Computed values

A neutral As vacancy in Pd5VAs (P4/mmm, tetragonal) (28-atom supercell) was studied in DFT-r2SCAN, where its average displacement of first-nearest-neighbor atoms away from the defect site equals -0.024 Å and its maximum host-atom displacement equals 0.029 Å. Zn6Ag6Sr (C2/m, monoclinic) was studied in DFT-PBEsol, where its DOS within ~0.4 eV of EF equals 0.324 states/eV per atom. Within r2SCAN+rVV10, AgLaSeTe (P21/c, monoclinic) is found to have a formation enthalpy of -1.42 eV/atom. SiGe3C4 (Amm2, orthorhombic) was studied in GFN1-xTB (tight binding), where its hole effective mass mh* harmonically averaged over directions equals 0.712 m_0, its isotropic shear modulus μ (Hill approximation) equals 94.40 GPa, its VRH Young's modulus equals 237.5 GPa, its SiC–GeC mixing energy (P42/mnm endmembers as reference) equals -55.81 meV/atom, its ν (Hill average) equals 0.258 and its Vickers hardness predicted by an empirical model equals 14.25 GPa. Within SOGGA, Al at the Zn position in MnZn2PN4 (Fmm2, orthorhombic) (1 of 8 replaced) (remark: doubtful) is found to have a net μ_spin per cell of 0.004 μ_B and a maximum spin magnetic moment on a single atom of 3.703 μ_B. Within DFT-PBEsol, the (100) facet of AuIrLa3 (Cmcm, orthorhombic) (t_film = 8.3 Å) is found to have a surface energy per unit area of 1.01 J/m2. Within r2SCAN+D3(BJ)-ATM+SOC, Zr5Si3 (Fmmm) is found to have a DOS within ~0.4 eV of EF of 0.874 states/eV per atom. Within DFT-r2SCAN, a neutral Cu vacancy in Cu2MgBa2 (P4/mbm, tetragonal) (40-atom supercell) (remark: doubtful: the cells may differ in a second way, such as a distortion that only some of them made, so their differences needn't come from the stated change) is found to have an average displacement of first-nearest-neighbor atoms away from the defect site of 0.437 Å and a maximum host-atom displacement of 0.437 Å. cinnabar (mercury(II) sulfide) (P3221, trigonal) was studied in r2SCAN+D3(BJ), where its c equals 9.562 Å. In experiments on HgS (P3221), a = 4.146, c = 9.497 Å (cinnabar). Cd at the Mg position in ZnAg2Mg (Fm-3m, cubic) (1 of 8 replaced) was studied in DFT (LDA), where its DOS within ~0.4 eV of EF equals 0.269 states/eV per atom. Within DFT-PBEsol, the (11-20) surface of YCo2Zn (R3m) (4.0 Å film) is found to have an average nearest-neighbor distance of 2.370 Å, an extent of the slab's atomic coordinates along the surface normal of 2.717 Å and a minimum distance between any two atoms of 2.132 Å. The (110) facet of TiHfSi4 (F222, orthorhombic) (t_film = 4.2 Å) was studied in DFT (LDA), where its DOS within ~0.2 eV of EF equals 0.445 states/eV per atom. The (11-20) facet of Al3InAs2Sb2 (P3m1, trigonal) (t_film = 8.5 Å) was studied in HSE03 (remark: doubtful: it includes the strain energy of another functional's geometry), where its surface energy per unit area equals 0.42 J/m2. Within DFT-r2SCAN, a slab model of the (111) surface of Ru3V (roughly 9 Å in thickness, outermost Ru sites occupied by Ir) is found to have a vacuum work function of 5.05 eV. Within HSE06+D3(BJ), a neutral Cl vacancy (site 4 of 6) in SbBrCl3 (P1, triclinic) (30-site supercell, all Δμ = 0 relative to the elemental phases) (remark: doubtful: it includes the strain energy of another functional's geometry) is found to have a ΔEf of 1.38 eV. Within r2SCAN+D3(BJ)-ATM, a neutral Zn vacancy (site 4 of 7) in Zn7HgS4Te4 (P3m1, trigonal) (48-site supercell, all Δμ = 0 relative to the elemental phases) is found to have a ΔEf of 1.84 eV. PbMn4Sc4Si3 (I4mm, tetragonal) was studied in DFT-PBEsol, where its incompressibility equals 114 GPa. The (110) surface of AuGa (Pnma) (6.2 Å film) was studied in DFT-r2SCAN, where its DOS within ~0.2 eV of EF equals 0.268 states/eV per atom. The (111) facet of Al2Rh6B (Fm-3m, cubic) (t_film = 4.5 Å) was studied in DFT-HSE06, where its computed electronic band gap equals 0.00 eV. Within DFT-r2SCAN, a neutral Sb-on-Pt antisite (site 1 of 5) in LaPt5Sb (P-1) (42-atom cell) is found to have an average displacement of first-nearest-neighbor atoms away from the defect site of 0.062 Å and a maximum host-atom displacement of 0.390 Å. Within DFT-r2SCAN, the (100) facet of Zn2Cd3S5 (Imm2, orthorhombic) (t_film = 4.0 Å) is found to have an electron affinity χ of 3.51 eV. Within DFT-HSE06, the (010) surface of LaNb2O6 (C2/m) (8.1 Å film) is found to have a computed minimum direct band gap of 1.472 eV. Within DFT-PBEsol, a substitutional Rh atom in fcc gold (1 of 27 replaced) (remark: doubtful) is found to have a DOS within ~0.4 eV of EF of 0.304 states/eV per atom. Pd6MnHf (P4/mmm, tetragonal) was studied in DFT-r2SCAN, where its a equals 3.952 Å and its c equals 7.873 Å. Within DFT-r2SCAN, vanadium at the Si position in orthorhombic zinc silicon nitride (1 of 8 replaced) is found to have an energy of substitution of 1.57 eV. Within DFT-PBEsol, the (100) surface of BaAg2BSe4 (I-42m) (17.0 Å film) is found to have a vacuum work function of 5.11 eV. Neutral interstitial H in ZnCu6Ni (P4/mmm, tetragonal) (32-site supercell, all Δμ = 0 relative to the elemental phases) was studied in DFT-HSE06 (remark: doubtful: it includes the strain energy of another functional's geometry), where its ΔEf equals 0.25 eV. Hf at the Ti position (6-fold site) in Ti4C3Ge (P63/mmc, hexagonal) (doped with 3.12% hafnium) was studied in DFT-r2SCAN, where its DOS within ~0.4 eV of EF equals 0.269 states/eV per atom. Within SCAN+rVV10, Hf2CoCuGe2 (P3m1) is found to have a DOS within ~0.2 eV of EF of 0.235 states/eV per atom. iron tetraboride (P63/mmc, hexagonal) was studied in DFT-PBEsol, where its DOS within ~0.4 eV of EF equals 0.343 states/eV per atom and its spin polarization near the Fermi level equals -1.84 %. A neutral Mg vacancy (9-fold site) in CuMgAs (Pnma, orthorhombic) (48-site supercell, all Δμ = 0 relative to the elemental phases) was studied in DFT-PBEsol (remark: doubtful), where its ΔEf equals 1.06 eV. copper(II) metasilicate (Pmma, orthorhombic) was studied in DFT-HSE06 (remark: not the ground state; doubtful), where its computed largest Eg near the Fermi energy equals 3.805 eV. In experiments on CuSiO3 (dehydrated dioptase, R-3), the band gap is 3.52 eV (powder, 300 K, UV-VIS reflectance).